Simulation summary

compound	symmetry	theory	magnetic moment per atom [μB per atom]	lab value
CaRh4Ge6	I-42m, tetragonal	PBEsol	0.00	-
Sc2Mg3Ru	P4/mmm, tetragonal	r2SCAN	0.00	-
ThPb3	Pm-3m, cubic	r2SCAN	0.00	-
WSi8As7S8	P1, triclinic	r2SCAN+rVV10	0.00	-
Ca3SnTe4	R-3m, rhombohedral	r2SCAN+rVV10	0.00	-
HfTe5 (hafnium pentatelluride)	Cmcm, orthorhombic	vdW-DF3-opt2	0.00	-
Rb2ZnSnTe4	I-42m, tetragonal	HSE06	0.00	-
Heusler Ni2MnSn	Fm-3m, cubic	r2SCAN	1.11	saturation moment per atom 1.012 μB (saturation magnetisation)
In4TiO8	C2/m	HSE06	0.00	-
CaAl2Si2	P-3m1, trigonal	r2SCAN	0.00	-
Zn2SnSiP4	I-4, tetragonal	HSE06	0.00	-
Lu24Cu23ScO72	P-1, triclinic	r2SCAN+U	0.00	-